Calculated properties

Crystal  Symmetry  System  Theory  Remark  Calculated energy gap [eV]  measured
tetragonal Ba4CaTe5  I4/mmm, No. 139  ε_biax = +2.4% in the (110) plane  PBE0  -  2.97  -
LiNbO2  P63/mmc  +2.4% biaxial strain in the (11-20) plane, other dimensions held  HSE  -  2.21  -
rhombohedral GaAlSb2  R3m, No. 160  ε_biax = +1.2% in the (0001) plane  r²SCAN  -  0.37  -
hexagonal Hf3In3Al2  P-62m, No. 189  -  r2SCAN+SOC  -  0.00  -
orthorhombic Cs2Na2HfTe4  C222, No. 21  -  evGW0@r2SCAN  -  3.84  -
HfTi2Os3Al6  Imm2  -  PBEsol0  doubtful  1.24  -
β-Sn  -  -  r²SCAN  -  0.00  band gap 0 eV (a metal, no gap)
Pd5Cu  P-62m  -  WC  -  0.00  -